Relaxed structures from a DFT study of Co on Bi's site in Bi2Te3 (R-3m)

They can include metastable forms and reference structures, such as a clean host or a free molecule. Learned potentials proposed many of the starting structures, and made any amorphous part.

A periodic cell (Bi19CoTe30, charge +1, net moment 1 μB), relaxed in DD-RSH-CAM with forces of up to 0.16 eV/Å left:
50
Lattice="-10.9873 3.8061 0 -2.1975 6.3435 -10.4599 -2.1975 -8.8809 -10.4599" pbc="T T T"
Bi -8.747 0.006 -18.894
Bi -13.173 -0.001 -18.814
Te -10.976 -1.285 -17.114
Te -6.593 -1.277 -17.123
Te -13.183 2.529 -17.126
Te -13.174 -2.51 -14.277
Te -8.751 -2.497 -14.269
Te -4.362 -2.497 -14.284
Te -6.572 1.314 -14.286
Te -10.935 1.272 -14.229
Te -13.164 5.095 -14.237
Te -8.827 5.097 -14.21
Bi -10.985 -3.801 -12.53
Bi -6.56 -3.801 -12.521
Bi -13.16 -0.005 -12.541
Bi -8.766 0.01 -12.542
Bi -4.4 0.004 -12.525
Bi -6.611 3.83 -12.516
Bi -13.233 7.627 -12.549
Bi -11.021 3.838 -12.426
Te -8.79 -5.047 -10.461
Te -10.977 -1.277 -10.491
Te -6.598 6.338 -10.468
Te -2.202 6.322 -10.467
Te -4.392 -4.972 -10.427
Te -6.426 -1.345 -10.353
Te -2.331 -1.299 -10.356
Te -8.784 2.546 -10.444
Te -4.412 2.525 -10.445
Te -11.012 6.348 -10.447
Co -4.413 -2.495 -8.536
Bi -2.183 -6.342 -8.432
Bi -8.692 -2.55 -8.385
Bi -11.045 1.248 -8.431
Bi -2.26 1.217 -8.361
Bi -8.808 5.04 -8.394
Bi -4.384 5.048 -8.366
Bi -6.573 1.217 -8.323
Te -6.386 -3.759 -6.898
Te -2.424 -3.729 -6.911
Te -4.414 -0.183 -6.746
Te -8.839 -0.037 -6.638
Te -11.027 3.747 -6.643
Te -6.618 3.782 -6.625
Te -2.209 3.778 -6.637
Te -2.216 -1.198 -3.822
Te -8.783 2.558 -3.807
Te -4.385 2.562 -3.792
Bi -6.601 1.289 -2.028
Bi -2.211 1.353 -2.009

A periodic cell (Bi19CoTe30, charge +1, net moment 3 μB), relaxed in DD-RSH-CAM:
50
Lattice="-10.9873 3.8061 0 -2.1975 6.3435 -10.4599 -2.1975 -8.8809 -10.4599" pbc="T T T"
Bi -8.729 0 -18.87
Bi -13.154 -0.001 -18.821
Te -10.953 -1.28 -17.112
Te -6.56 -1.283 -17.119
Te -13.15 2.52 -17.12
Te -13.191 -2.511 -14.274
Te -8.787 -2.515 -14.268
Te -4.39 -2.494 -14.288
Te -6.586 1.305 -14.282
Te -13.196 5.098 -14.254
Te -10.951 1.293 -14.245
Te -8.846 5.104 -14.214
Bi -13.17 -0.01 -12.564
Bi -8.783 -0.001 -12.561
Bi -11.012 -3.803 -12.521
Bi -6.585 -3.799 -12.519
Bi -4.415 0.005 -12.528
Bi -6.639 3.818 -12.504
Bi -13.249 7.634 -12.531
Bi -11.039 3.829 -12.449
Te -8.784 -5.064 -10.461
Te -10.974 -1.258 -10.492
Te -8.791 2.56 -10.453
Te -11.008 6.34 -10.465
Te -6.606 6.335 -10.47
Te -4.382 -4.968 -10.411
Te -6.458 -1.326 -10.372
Te -2.309 -1.303 -10.367
Te -4.411 2.533 -10.446
Co -4.398 -2.516 -8.523
Bi -2.154 -6.32 -8.409
Bi -8.685 -2.537 -8.394
Bi -2.232 1.214 -8.364
Bi -11.031 1.252 -8.406
Bi -8.784 5.046 -8.375
Bi -4.366 5.058 -8.376
Bi -6.562 1.219 -8.349
Te -6.398 -3.76 -6.86
Te -2.353 -3.749 -6.854
Te -4.399 -0.209 -6.772
Te -8.805 -0.045 -6.638
Te -11.002 3.751 -6.643
Te -6.585 3.771 -6.634
Te -2.19 3.781 -6.642
Te -2.249 -1.19 -3.799
Te -8.812 2.559 -3.81
Te -4.413 2.575 -3.803
Bi -6.626 1.298 -2.026
Bi -2.231 1.342 -2.025
Te -0.006 -0.007 -0.013

A periodic cell (Bi19CoTe30), relaxed in DD-RSH-CAM:
50
Lattice="-10.9873 3.8061 0 -2.1975 6.3435 -10.4599 -2.1975 -8.8809 -10.4599" pbc="T T T"
Te -4.404 -2.523 -20.902
Bi -8.742 0.02 -18.886
Bi -13.183 0.018 -18.81
Te -10.965 -1.256 -17.109
Te -6.595 -1.29 -17.115
Te -13.185 2.534 -17.128
Te -8.757 -2.489 -14.253
Te -4.347 -2.482 -14.278
Te -13.174 -2.512 -14.237
Te -10.946 1.29 -14.183
Te -6.578 1.329 -14.226
Te -13.171 5.129 -14.211
Te -8.829 5.077 -14.195
Bi -10.98 -3.797 -12.491
Bi -6.568 -3.78 -12.53
Bi -13.18 -0.011 -12.508
Bi -8.801 0.027 -12.535
Bi -4.399 0.015 -12.491
Bi -6.612 3.817 -12.454
Bi -10.977 3.874 -12.471
Bi -13.178 7.643 -12.46
Te -8.778 -5.078 -10.47
Te -10.973 -1.269 -10.472
Te -4.411 2.529 -10.434
Te -8.798 2.556 -10.426
Te -10.995 6.342 -10.427
Te -6.598 6.341 -10.429
Te -4.396 -4.832 -10.326
Te -6.349 -1.423 -10.31
Te -2.43 -1.376 -10.275
Co -4.401 -2.55 -8.746
Bi -2.224 -6.306 -8.437
Bi -8.727 -2.524 -8.407
Bi -6.61 1.183 -8.394
Bi -2.233 1.2 -8.386
Bi -11.069 1.278 -8.418
Bi -4.391 5.047 -8.348
Bi -8.777 5.057 -8.35
Te -6.213 -3.619 -7.076
Te -2.603 -3.604 -7.056
Te -4.428 -0.465 -7.023
Te -8.855 -0.057 -6.647
Te -6.596 3.721 -6.625
Te -11.023 3.756 -6.638
Te -2.219 3.751 -6.629
Te -2.188 -1.22 -3.761
Te -4.376 2.548 -3.799
Te -8.767 2.569 -3.771
Bi -2.203 1.258 -2.06
Bi -6.589 1.305 -2.002

A periodic cell (Bi19CoTe30, charge -2, net moment 2 μB), relaxed in DD-RSH-CAM:
50
Lattice="-10.9873 3.8061 0 -2.1975 6.3435 -10.4599 -2.1975 -8.8809 -10.4599" pbc="T T T"
Bi -13.198 -0.017 -18.852
Bi -8.765 0.061 -18.851
Te -11.007 -1.3 -17.133
Te -6.611 -1.278 -17.107
Te -13.204 2.513 -17.142
Te -4.38 -2.472 -14.265
Te -6.575 1.347 -14.277
Te -13.174 -2.482 -14.241
Te -8.763 -2.476 -14.239
Te -10.997 1.32 -14.227
Te -13.171 5.148 -14.229
Bi -10.982 -3.775 -12.507
Bi -6.558 -3.765 -12.473
Bi -13.164 0.032 -12.502
Bi -8.741 0.022 -12.481
Bi -4.399 0.03 -12.518
Bi -6.643 3.859 -12.508
Bi -13.209 7.663 -12.499
Bi -11.045 3.8 -12.445
Te -2.206 -8.871 -10.464
Te -8.794 -5.062 -10.463
Te -6.587 -1.252 -10.494
Te -10.99 -1.247 -10.485
Te -2.207 -1.229 -10.477
Te -8.802 2.566 -10.47
Te -4.414 2.555 -10.456
Te -6.606 6.348 -10.465
Te -10.985 6.376 -10.458
Te -4.416 -4.847 -10.325
Bi -2.2 -6.282 -8.378
Bi -8.725 -2.577 -8.386
Bi -11.07 1.229 -8.382
Bi -6.575 1.182 -8.38
Bi -2.285 1.181 -8.401
Bi -8.812 5.056 -8.398
Bi -4.405 5.067 -8.388
Co -4.414 -2.709 -8.137
Te -6.535 -3.814 -6.755
Te -4.43 -0.271 -6.844
Te -2.304 -3.799 -6.741
Te -8.816 -0.054 -6.653
Te -11.046 3.755 -6.654
Te -6.618 3.755 -6.655
Te -2.236 3.76 -6.663
Te -6.591 -1.206 -3.798
Te -2.203 -1.149 -3.761
Te -8.778 2.594 -3.798
Te -4.359 2.599 -3.791
Bi -6.597 1.276 -2.059
Bi -2.201 1.365 -1.998

A periodic cell (Bi19CoTe30, charge +2), relaxed in DD-RSH-CAM:
50
Lattice="-10.9873 3.8061 0 -2.1975 6.3435 -10.4599 -2.1975 -8.8809 -10.4599" pbc="T T T"
Te -4.401 -2.537 -20.907
Bi -8.687 -0.031 -18.88
Bi -13.138 0.01 -18.801
Te -6.546 -1.289 -17.113
Te -10.919 -1.249 -17.094
Te -13.144 2.53 -17.117
Te -13.187 -2.535 -14.26
Te -8.771 -2.515 -14.264
Te -4.361 -2.491 -14.31
Te -10.958 1.279 -14.228
Te -6.591 1.324 -14.246
Te -13.194 5.109 -14.237
Te -8.853 5.08 -14.191
Bi -13.189 -0.028 -12.575
Bi -8.819 0.002 -12.58
Bi -10.999 -3.811 -12.485
Bi -6.566 -3.79 -12.55
Bi -4.414 0.004 -12.519
Bi -6.643 3.791 -12.456
Bi -11.009 3.872 -12.486
Bi -13.219 7.629 -12.456
Te -8.769 -5.07 -10.456
Te -10.962 -1.258 -10.473
Te -4.431 2.523 -10.43
Te -8.801 2.572 -10.421
Te -11.026 6.325 -10.43
Te -6.598 6.359 -10.408
Te -4.367 -4.788 -10.276
Te -6.331 -1.401 -10.288
Te -2.445 -1.376 -10.274
Co -4.382 -2.525 -8.744
Bi -2.174 -6.319 -8.446
Bi -8.706 -2.488 -8.404
Bi -6.618 1.206 -8.383
Bi -2.234 1.198 -8.362
Bi -11.058 1.288 -8.42
Bi -8.765 5.044 -8.319
Bi -4.362 5.032 -8.336
Te -6.163 -3.554 -7.089
Te -2.585 -3.608 -7.059
Te -4.462 -0.467 -6.978
Te -8.864 -0.036 -6.633
Te -6.579 3.74 -6.607
Te -2.179 3.744 -6.621
Te -11.023 3.76 -6.632
Te -2.239 -1.208 -3.762
Te -8.798 2.554 -3.763
Te -4.413 2.554 -3.805
Bi -2.23 1.261 -2.071
Bi -6.617 1.332 -1.975

A periodic cell (Bi19CoTe30, charge +2, net moment 2 μB), relaxed in DD-RSH-CAM with forces of up to 0.13 eV/Å left:
50
Lattice="-10.9873 3.8061 0 -2.1975 6.3435 -10.4599 -2.1975 -8.8809 -10.4599" pbc="T T T"
Bi -8.731 -0.013 -18.909
Bi -13.155 -0.011 -18.809
Te -10.952 -1.265 -17.105
Te -6.576 -1.264 -17.119
Te -13.145 2.515 -17.102
Te -13.185 -2.504 -14.289
Te -8.775 -2.512 -14.273
Te -4.379 -2.501 -14.305
Te -10.95 1.303 -14.263
Te -6.59 1.312 -14.291
Te -13.187 5.104 -14.269
Te -8.855 5.097 -14.203
Bi -13.169 -0.002 -12.571
Bi -8.775 -0.016 -12.552
Bi -11.007 -3.8 -12.53
Bi -6.572 -3.8 -12.537
Bi -4.417 0.025 -12.549
Bi -11.048 3.849 -12.463
Bi -6.648 3.803 -12.507
Bi -13.243 7.648 -12.533
Te -8.786 -5.041 -10.468
Te -10.988 -1.259 -10.491
Te -6.601 6.324 -10.457
Te -13.185 10.126 -10.474
Te -4.371 -4.948 -10.398
Te -6.504 -1.298 -10.43
Te -4.41 2.526 -10.446
Te -8.797 2.556 -10.449
Te -11.016 6.347 -10.449
Te -2.365 -1.325 -10.32
Co -4.382 -2.544 -8.591
Bi -2.148 -6.311 -8.383
Bi -8.69 -2.533 -8.376
Bi -11.029 1.233 -8.385
Bi -2.241 1.202 -8.352
Bi -8.793 5.029 -8.381
Bi -4.363 5.067 -8.355
Bi -6.552 1.224 -8.337
Te -6.371 -3.745 -6.907
Te -2.32 -3.766 -6.79
Te -4.413 -0.222 -6.755
Te -8.804 -0.036 -6.634
Te -11.016 3.756 -6.623
Te -6.599 3.78 -6.635
Te -2.191 3.78 -6.621
Te -2.242 -1.181 -3.804
Te -4.407 2.538 -3.818
Te -8.792 2.56 -3.803
Bi -6.62 1.308 -2.007
Bi -2.226 1.324 -2.042

A periodic cell (Bi19CoTe30, net moment 4 μB), relaxed in DD-RSH-CAM:
50
Lattice="-10.9873 3.8061 0 -2.1975 6.3435 -10.4599 -2.1975 -8.8809 -10.4599" pbc="T T T"
Bi -8.738 0.017 -18.876
Bi -13.169 -0.005 -18.838
Te -10.967 -1.282 -17.122
Te -6.583 -1.286 -17.118
Te -13.171 2.517 -17.134
Te -13.175 -2.503 -14.267
Te -8.771 -2.503 -14.26
Te -4.374 -2.491 -14.287
Te -6.575 1.315 -14.274
Te -10.95 1.29 -14.229
Te -13.185 5.112 -14.247
Te -8.827 5.099 -14.222
Bi -10.995 -3.795 -12.507
Bi -6.573 -3.792 -12.52
Bi -13.173 -0.006 -12.539
Bi -8.769 0.007 -12.533
Bi -4.406 0.008 -12.518
Bi -11.025 3.827 -12.465
Bi -6.63 3.821 -12.493
Bi -13.22 7.637 -12.508
Te -8.785 -5.069 -10.471
Te -10.977 -1.263 -10.487
Te -8.794 2.554 -10.453
Te -11 6.347 -10.456
Te -6.6 6.335 -10.46
Te -4.388 -4.954 -10.402
Te -6.476 -1.327 -10.396
Te -2.3 -1.297 -10.371
Te -4.411 2.532 -10.448
Co -4.394 -2.519 -8.531
Bi -2.179 -6.312 -8.413
Bi -8.707 -2.543 -8.398
Bi -6.575 1.206 -8.369
Bi -2.244 1.209 -8.374
Bi -11.047 1.251 -8.401
Bi -8.789 5.051 -8.377
Bi -4.381 5.056 -8.376
Te -6.417 -3.76 -6.867
Te -2.37 -3.747 -6.851
Te -4.412 -0.224 -6.794
Te -8.815 -0.055 -6.646
Te -11.02 3.75 -6.642
Te -6.6 3.757 -6.642
Te -2.204 3.771 -6.646
Te -2.218 -1.201 -3.79
Te -8.79 2.568 -3.796
Te -4.392 2.572 -3.808
Bi -6.613 1.295 -2.028
Bi -2.216 1.321 -2.041
Te -0.005 -0.005 -0.007

A periodic cell (Bi19CoTe30, charge -1, net moment 1 μB), relaxed in DD-RSH-CAM:
50
Lattice="-10.9873 3.8061 0 -2.1975 6.3435 -10.4599 -2.1975 -8.8809 -10.4599" pbc="T T T"
Bi -13.189 0.002 -18.836
Bi -8.768 0.038 -18.847
Te -10.989 -1.304 -17.131
Te -6.598 -1.291 -17.118
Te -13.218 2.52 -17.136
Te -13.158 -2.5 -14.25
Te -8.751 -2.494 -14.255
Te -4.352 -2.489 -14.276
Te -6.569 1.331 -14.27
Te -10.939 1.287 -14.224
Te -13.169 5.133 -14.239
Bi -10.978 -3.795 -12.5
Bi -6.561 -3.79 -12.519
Bi -13.161 0 -12.501
Bi -8.778 0.032 -12.544
Bi -4.387 0.02 -12.516
Bi -11.01 3.838 -12.454
Bi -6.628 3.846 -12.495
Bi -13.183 7.642 -12.487
Te -2.2 -8.876 -10.463
Te -8.782 -5.071 -10.463
Te -10.969 -1.27 -10.483
Te -4.41 2.536 -10.454
Te -13.179 2.574 -10.482
Te -8.781 2.555 -10.469
Te -6.586 6.34 -10.464
Te -10.974 6.354 -10.465
Te -4.402 -4.878 -10.358
Te -6.419 -1.373 -10.348
Co -4.482 -2.572 -8.578
Bi -2.227 -6.293 -8.434
Bi -8.742 -2.577 -8.383
Bi -6.599 1.18 -8.394
Bi -2.25 1.195 -8.419
Bi -11.066 1.259 -8.427
Bi -8.785 5.046 -8.389
Bi -4.398 5.05 -8.375
Te -2.468 -3.68 -6.945
Te -4.419 -0.303 -6.899
Te -6.498 -3.802 -6.805
Te -8.843 -0.061 -6.662
Te -2.221 3.742 -6.66
Te -11.027 3.751 -6.664
Te -6.605 3.743 -6.648
Te -6.581 -1.213 -3.796
Te -2.18 -1.198 -3.779
Te -8.766 2.576 -3.796
Te -4.357 2.572 -3.82
Bi -6.581 1.282 -2.055
Bi -2.194 1.287 -2.063

A periodic cell (Bi19CoTe30, charge -1, net moment 3 μB), relaxed in DD-RSH-CAM:
50
Lattice="-10.9873 3.8061 0 -2.1975 6.3435 -10.4599 -2.1975 -8.8809 -10.4599" pbc="T T T"
Bi -8.773 0.028 -18.861
Bi -13.19 -0.003 -18.849
Te -10.993 -1.305 -17.14
Te -6.603 -1.293 -17.124
Te -13.203 2.511 -17.145
Te -13.159 -2.5 -14.256
Te -8.753 -2.492 -14.26
Te -4.363 -2.482 -14.276
Te -6.569 1.33 -14.278
Te -10.959 1.289 -14.223
Te -13.17 5.124 -14.237
Te -8.79 5.123 -14.246
Bi -10.976 -3.794 -12.51
Bi -6.565 -3.781 -12.514
Bi -13.169 0.003 -12.511
Bi -8.774 0.03 -12.546
Bi -4.396 0.021 -12.517
Bi -11.017 3.83 -12.453
Bi -6.62 3.843 -12.504
Bi -13.19 7.643 -12.502
Te -8.786 -5.07 -10.47
Te -10.976 -1.263 -10.487
Te -2.227 -1.258 -10.45
Te -4.405 2.538 -10.456
Te -8.781 2.55 -10.473
Te -6.59 6.336 -10.471
Te -10.98 6.353 -10.474
Te -4.404 -4.91 -10.372
Te -6.463 -1.342 -10.387
Co -4.471 -2.578 -8.526
Bi -2.212 -6.299 -8.419
Bi -8.738 -2.567 -8.4
Bi -11.051 1.248 -8.411
Bi -6.586 1.188 -8.393
Bi -2.247 1.2 -8.409
Bi -8.79 5.043 -8.401
Bi -4.399 5.054 -8.387
Te -2.379 -3.743 -6.864
Te -6.489 -3.799 -6.812
Te -4.412 -0.241 -6.835
Te -8.829 -0.061 -6.663
Te -6.61 3.75 -6.657
Te -11.019 3.753 -6.664
Te -2.22 3.752 -6.668
Te -2.184 -1.189 -3.788
Te -8.768 2.577 -3.803
Te -4.359 2.586 -3.813
Bi -6.583 1.285 -2.06
Bi -2.193 1.3 -2.06
Te -0.004 0 -0.013

A periodic cell (Bi19CoTe30, charge +1, net moment 3 μB), relaxed in DD-RSH-CAM with forces of up to 0.11 eV/Å left:
50
Lattice="-10.9873 3.8061 0 -2.1975 6.3435 -10.4599 -2.1975 -8.8809 -10.4599" pbc="T T T"
Bi -8.727 0.01 -18.865
Bi -13.152 -0.015 -18.833
Te -10.958 -1.28 -17.114
Te -6.56 -1.284 -17.113
Te -13.147 2.508 -17.121
Te -13.197 -2.51 -14.268
Te -8.787 -2.517 -14.266
Te -4.387 -2.496 -14.292
Te -6.583 1.307 -14.289
Te -13.195 5.095 -14.265
Te -10.958 1.284 -14.244
Te -8.854 5.091 -14.213
Bi -13.177 -0.01 -12.559
Bi -8.778 -0.013 -12.551
Bi -11.018 -3.806 -12.517
Bi -6.586 -3.802 -12.521
Bi -4.422 0.008 -12.537
Bi -11.052 3.821 -12.463
Bi -6.645 3.824 -12.504
Bi -13.257 7.646 -12.542
Te -8.783 -5.068 -10.466
Te -10.976 -1.255 -10.49
Te -4.406 2.529 -10.45
Te -8.79 2.56 -10.454
Te -11.007 6.34 -10.465
Te -6.606 6.336 -10.471
Te -2.205 6.324 -10.479
Te -4.386 -4.94 -10.383
Te -6.486 -1.309 -10.397
Te -2.331 -1.32 -10.342
Co -4.398 -2.498 -8.518
Bi -2.142 -6.312 -8.391
Bi -8.687 -2.531 -8.396
Bi -6.554 1.226 -8.369
Bi -2.225 1.215 -8.373
Bi -11.015 1.251 -8.397
Bi -8.779 5.044 -8.384
Bi -4.362 5.067 -8.383
Te -6.404 -3.757 -6.861
Te -2.302 -3.777 -6.809
Te -4.396 -0.236 -6.803
Te -8.793 -0.045 -6.641
Te -11 3.756 -6.64
Te -6.587 3.771 -6.64
Te -2.195 3.778 -6.643
Te -2.249 -1.168 -3.791
Te -8.807 2.566 -3.812
Te -4.409 2.572 -3.8
Bi -6.635 1.295 -2.026
Bi -2.237 1.358 -2.007

A periodic cell (Bi19CoTe30, net moment 4 μB), relaxed in DD-RSH-CAM with forces of up to 0.12 eV/Å left:
50
Lattice="-10.9873 3.8061 0 -2.1975 6.3435 -10.4599 -2.1975 -8.8809 -10.4599" pbc="T T T"
Bi -8.747 0.021 -18.864
Bi -13.172 0.004 -18.833
Te -10.968 -1.285 -17.123
Te -6.584 -1.281 -17.119
Te -13.184 2.522 -17.136
Te -13.177 -2.505 -14.262
Te -8.768 -2.506 -14.254
Te -4.373 -2.491 -14.283
Te -6.572 1.316 -14.268
Te -10.944 1.286 -14.222
Te -13.178 5.109 -14.245
Te -8.819 5.104 -14.218
Bi -11 -3.799 -12.505
Bi -6.569 -3.798 -12.526
Bi -13.173 -0.003 -12.531
Bi -8.77 0.011 -12.545
Bi -4.398 0.009 -12.518
Bi -11.017 3.832 -12.457
Bi -6.626 3.827 -12.49
Bi -13.216 7.627 -12.508
Te -8.786 -5.067 -10.469
Te -10.975 -1.265 -10.489
Te -8.787 2.555 -10.455
Te -10.998 6.344 -10.463
Te -6.594 6.335 -10.456
Te -2.203 6.335 -10.468
Te -4.391 -4.957 -10.416
Te -6.444 -1.344 -10.372
Te -2.279 -1.284 -10.395
Te -4.41 2.531 -10.446
Co -4.424 -2.518 -8.581
Bi -2.19 -6.304 -8.43
Bi -8.712 -2.544 -8.384
Bi -6.572 1.202 -8.36
Bi -2.245 1.211 -8.369
Bi -11.062 1.255 -8.409
Bi -8.789 5.045 -8.381
Bi -4.38 5.055 -8.37
Te -2.404 -3.73 -6.887
Te -6.433 -3.767 -6.847
Te -4.406 -0.211 -6.784
Te -8.824 -0.051 -6.644
Te -11.021 3.747 -6.641
Te -6.601 3.761 -6.639
Te -2.199 3.769 -6.642
Te -2.215 -1.207 -3.789
Te -8.786 2.561 -3.791
Te -4.388 2.57 -3.805
Bi -6.606 1.294 -2.021
Bi -2.212 1.312 -2.048
